* face-centered cubic Ir, under an applied pressure of 10 GPa: r2SCAN volume 13.9 Å³ per atom; vs experimental value: Ir (Fm-3m) at ambient pressure: volume = 14.15 Å³/atom (diffraction)
* NbMoCN [R3m, #160], -1% (0001) biaxial strain: PBE lattice constant a 3.105 Å, lattice constant c 15.48 Å, density 8.284 g/cm³, mean distance to the nearest neighbour 2.135 Å, shortest distance from N to its first shell of neighbours 2.201 Å, longest distance from N to its first shell of neighbours 2.390 Å